Calculated properties

LaB2C2 (P4/mbm, #127) / PET-OMAD-S (machine-learned potential) / elastic constant C44 76.40 GPa / Poisson's ratio (Hill average) 0.230 / longitudinal speed of sound in a polycrystal 7.535 km/s / transverse speed of sound in a polycrystal 4.460 km/s / elastic Debye temperature 652.7 K
GaBAsSb (R3m) / MACE-MPA-0 (machine-learned potential) / elastic constant C44 32.21 GPa / Poisson's ratio (Hill average) 0.285 / Vickers hardness (empirical estimate) 5.460 GPa / longitudinal speed of sound in a polycrystal 4.679 km/s / transverse speed of sound in a polycrystal 2.567 km/s / elastic Debye temperature 309.0 K
ZnO (F-43m), at 5 GPa / DFT-PBEsol / elastic constant C44 57.86 GPa / Poisson's ratio (Hill average) 0.405 / longitudinal speed of sound in a polycrystal 6.020 km/s / transverse speed of sound in a polycrystal 2.407 km/s / elastic Debye temperature 360.6 K [measured: ZnO (P63mc) at ambient pressure: Poisson's ratio = 0.35, longitudinal speed of sound = 6.4 km/s (300 K), transverse speed of sound = 2.945 km/s (300 K); ZnO (wurtzite, P63mc) at ambient pressure: Debye temperature = 416 K (calorimetric, low-temperature limit)]
MgCuP (P63/mmc, #194) / PET-OMat-S (machine-learned potential) / elastic constant C44 14.50 GPa / Poisson's ratio (Hill average) 0.360 / longitudinal speed of sound in a polycrystal 5.444 km/s / transverse speed of sound in a polycrystal 2.548 km/s / elastic Debye temperature 341.4 K
Al2PAs (R3m) / PET-OMAD-S (machine-learned potential) / elastic constant C44 33.79 GPa / Poisson's ratio (Hill average) 0.281 / Vickers hardness (empirical estimate) 5.831 GPa / longitudinal speed of sound in a polycrystal 6.429 km/s / transverse speed of sound in a polycrystal 3.548 km/s / elastic Debye temperature 422.4 K
MoCoRhCu (I-4m2) / PET-OMat-S (machine-learned potential) / elastic constant C44 117.3 GPa / Poisson's ratio (Hill average) 0.345 / longitudinal speed of sound in a polycrystal 5.596 km/s / transverse speed of sound in a polycrystal 2.719 km/s / elastic Debye temperature 387.3 K
NaLaO2 (R-3m, #166) / PET-OMAD-S (machine-learned potential) / elastic constant C44 53.44 GPa / Poisson's ratio (Hill average) 0.330 / longitudinal speed of sound in a polycrystal 7.294 km/s / transverse speed of sound in a polycrystal 3.678 km/s / elastic Debye temperature 495.1 K
face-centered cubic Pt / DFT-r2SCAN / elastic constant C44 61.32 GPa / Drude plasma energy (mean over directions) 8.893 eV / resistivity times mean free path, ρλ (mean over directions) 3.582 10⁻¹⁶ Ω m² / Poisson's ratio (Hill average) 0.407 / longitudinal speed of sound in a polycrystal 4.035 km/s / transverse speed of sound in a polycrystal 1.598 km/s [measured: C44 = 76.5 GPa (fcc), plasma energy = 6.6 eV (300 K, infrared Drude fit), Poisson's ratio = 0.39 (298 K, annealed), longitudinal speed of sound = 4.08 km/s (ultrasonic), transverse speed of sound = 1730 m/s (293 K)]
Ru5Pt (R32, #155) / SevenNet-l3i5 (machine-learned potential) / elastic constant C44 74.43 GPa / Poisson's ratio (Hill average) 0.385 / longitudinal speed of sound in a polycrystal 5.300 km/s / transverse speed of sound in a polycrystal 2.293 km/s / elastic Debye temperature 318.3 K
TiNi2Sn (Fm-3m, #225) / DFT-PBEsol / elastic constant C44 78.85 GPa / Poisson's ratio (Hill average) 0.390
B2NP (P-4m2) / PET-MAD-S 1.6+D3(BJ) (machine-learned potential) / elastic constant C44 244.4 GPa / Poisson's ratio (Hill average) 0.165 / Vickers hardness (empirical estimate) 31.12 GPa / longitudinal speed of sound in a polycrystal 12.59 km/s / transverse speed of sound in a polycrystal 7.973 km/s / elastic Debye temperature 1278 K
Ga2AlP2Sb (P3m1, #156) / DFT (LDA) / elastic constant C44 36.86 GPa / Poisson's ratio (Hill average) 0.267 / Vickers hardness (empirical estimate) 6.248 GPa / longitudinal speed of sound in a polycrystal 5.462 km/s / transverse speed of sound in a polycrystal 3.082 km/s / elastic Debye temperature 362.9 K
WVN2 (P-6m2) / PET-OMAD-S (machine-learned potential) / elastic constant C44 184.4 GPa / Poisson's ratio (Hill average) 0.260 / longitudinal speed of sound in a polycrystal 7.118 km/s / transverse speed of sound in a polycrystal 4.056 km/s / elastic Debye temperature 638.2 K
In3NAs2 (I-4m2, #119) / DFT-PBEsol / elastic constant C44 33.76 GPa / Poisson's ratio (Hill average) 0.332 / Vickers hardness (empirical estimate) 4.119 GPa / longitudinal speed of sound in a polycrystal 4.235 km/s / transverse speed of sound in a polycrystal 2.124 km/s / elastic Debye temperature 248.4 K
geikielite (MgTiO3) (R-3), at 2.5 GPa / PET-OMAD-S (machine-learned potential) / elastic constant C44 86.07 GPa / Poisson's ratio (Hill average) 0.285 / longitudinal speed of sound in a polycrystal 8.685 km/s / transverse speed of sound in a polycrystal 4.759 km/s / elastic Debye temperature 732.1 K [measured: MgTiO3 (R-3) at ambient pressure: Debye temperature = 687 K (from elastic constants, from the density and sound velocities measured by Liebermann); MgTiO3 (ilmenite structure, R-3) at ambient pressure: longitudinal speed of sound = 8.38 km/s (polycrystal), transverse speed of sound = 4.49 km/s (polycrystal)]
NbP (I41md) / PET-OMAD-S (machine-learned potential) / elastic constant C44 91.17 GPa / Poisson's ratio (Hill average) 0.276 / longitudinal speed of sound in a polycrystal 6.752 km/s / transverse speed of sound in a polycrystal 3.757 km/s / elastic Debye temperature 498.8 K [measured: C44 = 109 GPa (tetragonal non-centrosymmetric, single crystal, 77 K, ultrasound pulse-echo)]
K3As (P63/mmc) / DFT-PBEsol / elastic constant C44 5.26 GPa / Poisson's ratio (Hill average) 0.292 / longitudinal speed of sound in a polycrystal 3.266 km/s / transverse speed of sound in a polycrystal 1.769 km/s / elastic Debye temperature 177.0 K
NbMo2Pt (P42/mmc, #131) / PET-MAD-S 1.6 (machine-learned potential) / elastic constant C44 54.21 GPa / Poisson's ratio (Hill average) 0.352 / longitudinal speed of sound in a polycrystal 4.901 km/s / transverse speed of sound in a polycrystal 2.342 km/s / elastic Debye temperature 310.6 K
Hf2ZrCN2 (P3m1) / PET-OMat-S (machine-learned potential) / elastic constant C44 164.5 GPa / Poisson's ratio (Hill average) 0.230 / longitudinal speed of sound in a polycrystal 6.238 km/s / transverse speed of sound in a polycrystal 3.692 km/s / elastic Debye temperature 529.5 K
Heusler TiCu2In (Fm-3m) / DFT (LDA) / elastic constant C44 96.43 GPa / Poisson's ratio (Hill average) 0.336 / longitudinal speed of sound in a polycrystal 5.128 km/s / transverse speed of sound in a polycrystal 2.550 km/s / elastic Debye temperature 351.9 K
LiPdAl2 (Fm-3m, #225) / DFT-PBEsol / elastic constant C44 102.9 GPa / Poisson's ratio (Hill average) 0.271 / longitudinal speed of sound in a polycrystal 6.250 km/s / transverse speed of sound in a polycrystal 3.501 km/s / elastic Debye temperature 483.3 K
TiSnC2 (P-4m2, #115) / PET-MAD-S 1.6 (machine-learned potential) / elastic constant C44 70.24 GPa / Poisson's ratio (Hill average) 0.321 / longitudinal speed of sound in a polycrystal 6.477 km/s / transverse speed of sound in a polycrystal 3.325 km/s / elastic Debye temperature 453.4 K
Ga2AlSb3 (P3m1) / PET-OMAD-S (machine-learned potential) / elastic constant C44 24.04 GPa / Poisson's ratio (Hill average) 0.263 / Vickers hardness (empirical estimate) 4.116 GPa / longitudinal speed of sound in a polycrystal 4.066 km/s / transverse speed of sound in a polycrystal 2.307 km/s / elastic Debye temperature 249.3 K
BaGaGeH (P3m1, #156) / PET-OMAD-S (machine-learned potential) / elastic constant C44 36.31 GPa / Poisson's ratio (Hill average) 0.226 / longitudinal speed of sound in a polycrystal 3.902 km/s / transverse speed of sound in a polycrystal 2.323 km/s / elastic Debye temperature 279.3 K
anti-CdCl2-type Cs2O (R-3m), at 3 GPa / PET-OMAD-S (machine-learned potential) / elastic constant C44 22.70 GPa / Poisson's ratio (Hill average) 0.236 / longitudinal speed of sound in a polycrystal 2.975 km/s / transverse speed of sound in a polycrystal 1.750 km/s / elastic Debye temperature 191.5 K